Compound & Space group & Case & Method & Remark & Theoretical band gap by G0W0 [eV] & expt. \\
\hline
CrSnO₄F₂ & #12 & - & G0W0 from r2SCAN & - & 4.56 & - \\
strontium beryllium nitride SrBe₂N₂ & #140 & - & G0W0 from r2SCAN & - & 3.57 & - \\
tetragonal NaTaO3 & P4/mbm & - & G0W0 from r2SCAN & - & 4.21 & NaTaO3 (Pnma): optical gap 4.0 eV (at room temperature, from the onset of optical absorption) \\
Ga₂AlP₃HCl & #12 & - & G0W0 from r2SCAN & - & 2.67 & - \\
ZnSbO₃F & #8 & - & G0W0 from r2SCAN & - & 3.70 & - \\
V2W2O11 & R-3m & - & G0W0 from r2SCAN & - & 2.73 & - \\
cesium lanthanum yttrium fluoride CsLaY₂F₁₀ & #139 & - & G0W0 from r2SCAN & - & 11.69 & - \\
yttrium scandium rhodium telluride YScRh₂Te₂ & #122 & - & G0W0 from r2SCAN & - & 0.77 & - \\
ZrWMoO8 & P21 & - & G0W0 from r2SCAN & - & 3.18 & - \\
SrNdGaO4 & Pna21 & against: CdTe & G0W0 from r2SCAN & 4f levels left out & 6.11 & - \\
scandium aluminum oxide ScAl₃O₆ & #33 & - & G0W0 from r2SCAN & - & 8.47 & - \\
gallium vanadium oxide GaVO₄ & #148 & - & G0W0 from r2SCAN & - & 4.97 & - \\
Ge₂As₂Te₅ & #164 & - & G0W0 from r2SCAN & - & 0.44 & - \\
barium bismuth vanadium oxide BaBi₂V₄O₁₆ & #147 & - & G0W0 from r2SCAN & - & 3.25 & - \\
lead lanthanum hafnium oxide PbLa₆HfO₁₂ & #148 & - & G0W0 from r2SCAN & - & 4.70 & - \\
CaHg₂Cd₂O₄(OH)F & #12 & - & G0W0 from r2SCAN & - & 2.77 & - \\